DFT results

HSE06 run on Cs2SnF4 in I4/mmm finished: calculated VBM–CBM gap = 3.1 eV
r2SCAN run on Ca1 O5 V2 in Pmmn finished: calculated VBM–CBM gap = 1.1 eV
r2SCAN run on F14 Mg4 Na2 Ti1 in C2/m finished: calculated VBM–CBM gap = 5.1 eV
DD-r2SCANH run on B3ON2F in Pnma finished: calculated VBM–CBM gap = 8.3 eV
HSE06 run on B2 Hf1 N2 O9 Sn3 Ti2 in P312 finished: calculated VBM–CBM gap = 2.4 eV
HSE06 run on MgNiO3 in R-3 finished: calculated VBM–CBM gap = 3.1 eV
r2SCAN run on Ni2 Y1 Zr1 in P2₁/m finished: calculated VBM–CBM gap = 0.0 eV
GW (G0W0 from r2SCAN) run on α-SnS in Pnma, start: r²SCAN finished: calculated VBM–CBM gap = 1.4 eV [measured: band gap 1.06 eV (single crystal, 300 K, indirect, XPS and IPES)]
DD-RSH-CAM with spin-orbit coupling run on Mg1 O6 Pd1 U1 in P312 finished: calculated VBM–CBM gap = 3.6 eV
G0W0 with spin-orbit coupling run on Bi5 O12 Y3 in I-43m finished: calculated VBM–CBM gap = 4.2 eV
r2SCANh run on As2 Cd1 Sr2 in Cmc2₁ finished: calculated VBM–CBM gap = 1.4 eV
r2SCAN+rVV10 run on KCuZrS3 in Cmcm finished: calculated VBM–CBM gap = 0.8 eV [measured: band gap 1.4 eV (powder, diffuse reflectance)]
r2SCAN run on C2 Pt2 Ti3 in P6₃mc finished: calculated VBM–CBM gap = 0.0 eV
r2SCAN+rVV10 run on As2 Ir2 Sr1 in P3₂21 finished: calculated VBM–CBM gap = 0.3 eV
r2SCAN run on Ge1 Li2 Mg1 in Fm-3m finished: calculated VBM–CBM gap = 0.0 eV
HSE06 run on Zr4TeSe7 in P3m1 finished: calculated VBM–CBM gap = 0.7 eV
HSE06 run on Mg3Hg2Be5F20 in I41/amd finished: calculated VBM–CBM gap = 6.0 eV
HSE06 with spin-orbit coupling run on Ag1 Ca2 Sb1 in Fm-3m finished: calculated VBM–CBM gap = 0.1 eV
HSE06 run on N6 Si3 Ta2 in R-3m finished: calculated VBM–CBM gap = 1.8 eV
r2SCANh run on Al7 Ge1 P7 S8 Si1 Zn8 in R3m finished: calculated VBM–CBM gap = 1.1 eV
HSE06 run on Ni1 P2 S6 Zn1 in C2 finished: calculated VBM–CBM gap = 2.8 eV
HSE06 run on Bi1 K1 O2 in C2/c finished: calculated VBM–CBM gap = 2.7 eV
DD-r2SCANH with spin-orbit coupling run on Mg15ZnS16 in P-42m finished: calculated VBM–CBM gap = 5.5 eV
HSE06 run on InAl2SbAs2 in Cmc21 finished: calculated VBM–CBM gap = 1.6 eV
GW (G0W0 from r2SCAN) run on O13 Sc2 Ti5 in Cmcm, start: r²SCAN finished: calculated VBM–CBM gap = 4.3 eV
HSE06 run on Mo1 S4 W1 in P-6m2 finished: calculated VBM–CBM gap = 1.3 eV [measured: Mo1 S4 W1 (alloy, P63/mmc): band gap 1.4 eV (photoluminescence at ambient conditions)]
r2SCAN+rVV10 run on Ag1 Sb1 Se2 in R-3m finished: calculated VBM–CBM gap = 0.0 eV [measured: Ag1 Sb1 Se2 (Fm-3m): band gap 0.58 eV (298 K)]
HSE06 run on tetragonal garnet CaGeO₃ finished: calculated VBM–CBM gap = 4.6 eV
HSE06 run on Al4 Cu2 S7 in C2 finished: calculated VBM–CBM gap = 3.2 eV
HSE06 run on F6 Ga16 O24 Te1 in P-3 finished: calculated VBM–CBM gap = 3.9 eV
HSE06+D3 run on Cl1 F2 Y1 in Cmcm finished: calculated VBM–CBM gap = 6.7 eV
r2SCAN run on S15 Zn16 in I-43m finished: calculated VBM–CBM gap = 2.8 eV